Simulation summary

the yttrium titanium nitride Y3TiN (space group Pm-3m) was studied in PBEsol+SOC (remark: doubtful: the run may have ended in a false, metastable or unconverged electronic or spin state), where its magnetic moment equals 0.00 μ_B/atom.
Within DFT-HSE06, the Rh-Pd-In compound RhPdIn2 (space group P4/mmm) (P4/mmm ordering, 67% unlike pairs) (remark: doubtful: it includes the strain energy of another functional's geometry) is found to have an energy relative to the ordered Fm-3m structure of -21.01 meV per atom.
Within DFT-PBEsol, TaRu (space group P4/mmm) (at 12 GPa) is found to have a mean atomic volume of 14.9 Å³ per atom. Experiment gives TaRu (P4/mmm) at ambient pressure a volume of 15.79 Å³/atom (diffraction).
Within r2SCAN-L, Gd2B3C2 (space group Cmmm) (uniaxial strain ε = +0.75% along [001]) is found to have a N(E) within ~0.2 eV of E_F of 0.302 states/eV per atom, a spin polarization near the Fermi level of 0.32 % and a largest local spin magnetic moment μ_spin of 6.778 μ_B.